With DFT (LDA), we obtain for antimony at the tin position (next to 3 S and 3 Se) in Sn2PtS5Se in No. 156 (with 25% antimony) a calculated gap between filled and empty levels of 0.000 eV.

With RPBE, we obtain for ferrous selenide in No. 129 (remark: doubtful: it includes the strain energy of another functional's geometry) a formation energy of -0.14 eV/atom. When it is measured, the formation enthalpy is -75.3 kJ/mol, or -0.39 eV/atom (298 K).

With DFT-PBE, we obtain for Ga2Al3Sb5 (010) in No. 8 (6.6 Å thin film) an ionization potential of 4.78 eV.

Calculations on ZrW6 in No. 69 with TPSS yield a density of states within about 0.4 eV of the Fermi level of 0.564 states/eV per atom.

Calculations on indium at the barium position in Ba2GaTaO6 in No. 225 (1-in-8 replacement) with DFT-r2SCAN yield a lattice constant a of 8.046 Å, a mean distance from the doped site to its 12 nearest neighbours of 2.824 Å and a change in volume per atom of -0.905 %.

With DFT-PBEsol, we obtain for GeSiN2O (001) in No. 4 (9.6 Å thin film) an ionization potential of 6.52 eV.

Calculations on GeBiSbTe4 in No. 12 with DFT (LDA) yield an electron effective mass of 0.10 m_e.

With DFT (LDA), we obtain for PbSi7 in No. 160 a density of states within about 0.2 eV of the Fermi level of 0.148 states/eV per atom.

Calculations on Nb2CO in No. 187 with SevenNet-0 (machine-learned potential) (remark: without LO-TO splitting) yield a highest zone-center phonon of 516 cm-1.

With DFT-PBE, we obtain for a neutral vacant arsenic site (site 1 of 6) in Ga5Al2PAs6 in No. 160 (42-atom simulation cell) a mean outward shift of the defect site's first shell of neighbours of -0.175 Å and a largest shift of a host atom of 0.550 Å.

Calculations on SnGeSe2S2 in No. 10 with PBE+D3(BJ) yield a mean distance from Se to its 3 nearest neighbours of 2.609 Å and a mean distance from S to its 3 nearest neighbours of 2.540 Å.

With PET-OMat-S (machine-learned potential), we obtain for Heusler MnCo2Si (110) (5.9 Å thin film) a surface energy of 2.16 J/m2.

Calculations on Mn substituting for Ir (next to 4 Co and 8 Ir) in CoIr in P4/nmm (25% Mn) with DFT-r2SCAN yield a density of states within about 0.4 eV of the Fermi level of 0.914 states/eV per atom, a spin polarisation near the Fermi level of -43.20 %, a net spin moment of the cell of 11.55 μB and a largest spin moment on one atom of 3.598 μB.

Calculations on Cd substituting for Al (6-fold site) in Sc3YAl2N6 in C2 (1 in 6) with DFT-PBE yield a substitution energy of 4.09 eV.

With DFT-PBEsol, we obtain for Pb2SeTe (11-20) in No. 166 (8.9 Å thin film) a surface energy of 0.34 J/m2.

With MACE-MPA-0 (machine-learned potential), we obtain for TiRuO4 (100) in No. 113 (4.7 Å thin film) a surface energy of 0.92 J/m2.

With DFT-PBEsol, we obtain for a neutral vacant phosphorus site in CsMn2P2 in No. 139 (25-atom simulation cell) a mean outward shift of the defect site's first shell of neighbours of -0.011 Å and a largest shift of a host atom of 0.061 Å.

With DFT (LDA), we obtain for Ru2GeSi in No. 4 a calculated band gap of 0.15 eV. When RuSi0.5Ge0.5 (alloy, P213) is measured, the band gap is 0.2 eV (electrical transport).

With DFT-r2SCAN, we obtain for aluminium oxide (11-20) in No. 160 (4.5 Å thin film) an electron affinity of 3.03 eV. Measurements on Al2O3 (phase not stated) find an electron affinity of 1 eV.

Calculations on Ta3Nb4W in Pmmm with DFT (LDA) yield a volume of 17.0 Å³/atom.

With SCC-DFTB (tight binding), we obtain for metallic silver (11-20) in No. 166 (5.7 Å thin film) a surface energy of 1.18 J/m2. Measurements on Ag (Fm-3m) find a mean surface energy of 1.13 J/m².

Calculations on CsCl-type thallous iodide (110) in No. 221 (14.9 Å thin film) with DFT (LDA) yield an ionization potential of 5.74 eV. As measured, TlI (Cmcm) has an ionisation energy of 5.6 eV (p-type).

Calculations on θ-Al2Cu with PET-OMAD-S (machine-learned potential) yield a volume of 14.5 Å³/atom. When it is measured, the volume is 14.96 Å³/atom (diffraction).

Calculations on the (100) surface of BaHCl in P4/nmm (4.4 Å film) with PBE+D3 (remark: doubtful: it includes the strain energy of another functional's geometry) yield a surface energy of 0.49 J/m2.